Simulation summary

Within PBE+D3(BJ), trigonal Se (uniaxial strain ε = +2% along [11-20]) (remark: doubtful: it relaxed to a cell whose proportions differ from the given one's by over 8%) is found to have a static dielectric constant of 24. Experimentally, unstrained Se (trigonal, P3121) has a static permittivity of 8.5. Within DFT-PBEsol, SnSi₄C₅ (space group I-4, #82) is found to have a static dielectric constant of 11. Within DFT-PBE, KLaTi₂O₆ (space group Amm2, #38) is found to have a static dielectric constant of 278. matlockite-type SrFCl (space group P4/nmm, #129) was studied in DFT-PBE, where its static dielectric constant equals 10. In experiments on SrFCl (P4/nmm), the static permittivity is 7 (along c). alpha-AlPO₄ was studied in DFT-PBEsol, where its static dielectric constant equals 5. As measured, AlPO4 (P3121) has a static permittivity of 4.6 (single crystal, along a, clamped). α-quartz GeO₂ (space group P3₂21, #154) was studied in DFT-PBE, where its static dielectric constant equals 6. In the lab, GeO2 (P42/mnm) shows a static permittivity of 14.5 (single crystal, in the basal plane, infrared reflectance). Within DFT-PBEsol, LaYO₃ (space group P3m1, #156) (uniaxial strain ε = +2% along [11-20]) is found to have a static dielectric constant of 22. When LaYO3 (Pnma) is measured, the static permittivity is 29 (film, La2O3 and Y2O3 combined 1:1). Within DFT-PBEsol, LiAlS₂ (space group P3m1, #156) is found to have a static dielectric constant of 8.